DFT results

Task: estimate the EAM (force field) result for rhombohedral NiPdPtFe (space group R3m) (+2% equibiaxial strain in (101̄0)).
Answer: E_strain 7.205 meV per atom and average of the two in-plane principal stresses (tension taken as positive) 4.246 GPa

Q: What does WC give for a sheet of Cu2WS4?
A: The ionization potential is 5.7 eV.

Q: What does PBE+rVV10L give for Sr2ZrHfO6 (space group Fm-3m)?
A: The hole effective mass (harmonic mean over directions) is 1.247 mₑ.

Q: What does PBEsol+SOC give for a 2D form of tungsten sulfoselenide (uniaxially strained by +2.25% along a shortest lattice vector) (remark: doubtful)?
A: The ionization potential is 5.1 eV.

Task: estimate the GGA-PBE result for orthorhombic GaIn₂P₂As (space group Imm2) (remark: doubtful: it includes the strain energy of another functional's geometry).
Answer: formation energy from the elements -0.3 eV atom⁻¹

Task: estimate the GGA-PBEsol result for rhombohedral In₆Se (space group R3̄m) (remark: without LO-TO splitting).
Answer: highest phonon wavenumber at q = 0 (without LO–TO splitting) 204 1/cm

Q: What does GGA-PBEsol give for SiMoO5 (space group Amm2)?
A: The near-Fermi-level density of states (DOS, window half-width ≈ 0.2 eV) is 0.167 states/eV per atom.

Task: estimate the GGA-PBE result for hexagonal SnHgLi (space group P6₃/mmc).
Answer: calculated density 7.739 g/cc, average nearest-neighbour interatomic distance 3.004 Å, lattice parameter along the a axis 4.959 Å, unit cell dimension c 6.573 Å and mean Hg-site bond distance (CN = 11) 3.179 Å

Q: What does PBE+D3(BJ) give for trigonal Mo₂WNbSe₈ (space group P3m1) (under an applied pressure of 6 GPa)?
A: The cell volume per atom is 18 Å3/atom.

Task: estimate the WC result for cubic perovskite cesium tin fluoride.
Answer: cell volume per atom 21 Å3/atom
When CsSnF3 (P21/c) is measured, the volume is 22.72 Å³/atom (296 K, diffraction).

Q: What does GGA-PBEsol give for Pb2SnTiO6 (space group P4mm) (remark: without LO-TO splitting)?
A: The highest phonon wavenumber at q = 0 (without LO–TO splitting) is 749 1/cm.

Q: What does r²SCAN give for tetragonal LiInO (space group P4/mmm) (-2.25% equibiaxial strain in (001))?
A: The cell volume per atom is 13 Å3/atom.